HfTi3Si4 in Pm, biaxially strained by +0.5% in the (001) plane by PBE => theoretical bandgap energy 0.00 eV
CdZnW2O8 in P2 by PET-OMAD-S (machine-learned potential) => atomic volume 11.8 Å³ per atom
β-Y2Si2O7 in C2/m, +1% uniaxial strain along [001], other dimensions held by PBE => average nearest-neighbor distance ⟨dNN⟩ 1.759 Å, minimum first-shell coordination distance d_min of Si 1.642 Å, longest Si bond length in the first coordination shell 1.652 Å
InN in F-43m, -0.8% biaxial strain in the (001) plane by PET-MAD-S 1.6 (machine-learned potential) => total energy per atom referenced to zero strain 0.747 meV per atom, mean in-plane stress σ∥ (positive = tensile) -1.020 GPa
Au4InSn in C2, biaxially strained by +0.8% in the (001) plane by PBEsol => longest Au bond length in the first coordination shell 3.455 Å, strain component in the direction normal to (001) -1.513 %
wurtzite BeTe, biaxially strained by +0.75% in the (0001) plane by vdW-DF-cx => total energy per atom referenced to zero strain 1.772 meV per atom, mean in-plane stress σ∥ (positive = tensile) 1.692 GPa
Ba2SnTiO6 in P4/mmm, strained +1.5% in shear between [100] and [001] by optB88-vdW => conduction-band effective mass 0.37 m₀
BiPd in P63/mmc by SCAN => density of electronic states g(E) within roughly 0.2 eV on either side of the Fermi level 0.447 states/eV per atom, average band velocity magnitude at EF 8.690 10⁵ m/s
ZnSnO3 in R32, biaxially strained by -3.6% in the (0001) plane by r2SCAN => theoretical minimum direct band gap 1.717 eV [measured: unstrained ZnSnO3 (R-3): optical gap = 3.7 eV (at an unstated temperature, by optical absorption)]
SnSi11 in Cm by LDA => theoretical bandgap energy 0.27 eV
Si3C2Ge in P3m1 by PBEsol => unit-cell parameter a 3.209 Å, unit-cell parameter c 8.681 Å, mass density 3.881 g/cm^3, average nearest-neighbor distance ⟨dNN⟩ 1.970 Å
Ti3MoRuCo in P4mm, -0.5% biaxial strain in the (001) plane by MACE-MPA-0 (machine-learned potential) => atomic volume 14.5 Å³ per atom
CdBe2N2 in P-3m1, keeping the MgBe2N2 lattice by rSCAN => conduction-band effective mass 0.54 m₀
CsCl-type CoFe, biaxially strained by -2.4% in the (001) plane by r2SCAN => density of electronic states g(E) within roughly 0.2 eV on either side of the Fermi level 0.377 states/eV per atom, average band velocity magnitude at EF 6.299 10⁵ m/s, spin polarisation in the vicinity of the Fermi level -32.37 %, maximum local spin moment 3.003 μ_B [measured: unstrained CoFe (CuZn type, Pm-3m): ordered moment = 3 μB (for Fe, ordered state)]
BaFe2HfO6 in R32 by PBEsol => magnetic moment 0.61 μB per atom
CaMn3V4O12 in Cm by PBE+U => maximum local spin moment 4.530 μ_B
GaP in R-3m, biaxially strained by +0.5% in the (11-20) plane by MACE-MPA-0+D3(BJ) (machine-learned potential) => atomic volume 20.2 Å³ per atom [measured: unstrained GaP (F-43m): volume = 20.24 Å³/atom (diffraction)]
Cd3HgZnTe5 in Cm by r2SCAN => frequency of the lowest Γ-point optical mode (negative values denote imaginary frequencies) 22.10 cm^-1
HfZrO4 in P-4m2, +1.6% strain along [001], no Poisson relaxation by HSE06@PBE => theoretical bandgap energy 6.31 eV
WMoO4 in P-6m2, +1% strain along [1-100], no Poisson relaxation by LDA => total energy per atom referenced to zero strain 1.825 meV per atom, longitudinal stress in uniaxial tension (+) or compression (−) 5.348 GPa
Cu3TaAs2I2 in Cmm2, under 3 GPa by PET-MAD-S 1.6 (machine-learned potential) => atomic volume 23.2 Å³ per atom
RuNbN2 in I41/amd, keeping the TiNbN2 lattice by LDA => density of electronic states g(E) within roughly 0.2 eV on either side of the Fermi level 0.612 states/eV per atom
PbCuPF in P4/mmm by WC => enthalpy of formation -0.54 eV per atom
matlockite (PbFCl), biaxially strained by -1% in the (100) plane by PBEsol (remark: without LO-TO splitting) => maximum zone-center phonon frequency (no LO-TO splitting) 290 cm^-1